DFT results

## RuPtGa2 (P4/mmm)
MS1 results
near-Fermi-level density of states (DOS, window half-width ≈ 0.2 eV): 0.229 states/eV per atom

## ScAgO2 (P63/mmc), external pressure of 12 GPa
HSE06 results
computed E_gap: 3.60 eV
experimental value: ScAgO2 (R-3m) at ambient pressure: optical gap 3.8 eV (powder, diffuse reflectance)

## Ca2MgPd2 (Immm), +0.8% isotropic strain within the (001) plane
r²SCAN results
near-Fermi-level density of states (DOS, window half-width ≈ 0.2 eV): 0.402 states/eV per atom
strain energy per atom: 1.090 meV atom⁻¹
average in-plane stress (σxx + σyy)/2 (tensile > 0): 0.926 GPa

## La6SnPbO4 (Cmmm)
PBEsol results
remark: doubtful: the cell and its end members may not have kept one structure
energy relative to the composition-weighted average of La3SnO2 and La3PbO2 in their I4/mmm forms: 0.027 meV atom⁻¹

## TiW2C2 (Immm), lattice parameters set to TiNb2C2 values
SevenNet-0 (machine-learned potential) results
lowest ω_opt(Γ) (< 0 if imaginary): 70.45 cm⁻¹

## InAlPSb (P2221)
PBEsol results
elastic Debye temperature θD: 282.3 K

## ordered Mg0.25Cd0.25Zn0.5 (I4/mmm)
PBEsol results
remark: doubtful
mean Fermi speed: 11.62 10⁵ m/s

## Mg2Zn4SeTe5 (P3m1)
HSEsol results
computed minimum direct energy gap: 1.584 eV

## NbVRh2Pt2Zn2 (C222)
HSE06 results
computed E_gap: 0.00 eV

## Ti3Si5C8 (P3m1)
r²SCAN results
lowest ω_opt(Γ) (< 0 if imaginary): 56.10 cm⁻¹
average κL at 300 K: 96.89 W/mK
κ_lat ⊥ c at 300 K: 128.0 W/mK
average κL at 300 K (isotopically pure): 107.4 W/mK

## Ti2ZrMo2 (R-3m)
r²SCAN results
volume: 17.4 Å³ per atom

## RaAs2O6 (P-31m)
PET-MAD-S 1.6 (machine-learned potential) results
c44: 46.30 GPa
isotropic Poisson ratio (VRH): 0.281
vL (polycrystal): 5.370 km/s
transverse sound velocity vt of the polycrystalline aggregate: 2.966 km/s
elastic Debye temperature θD: 408.2 K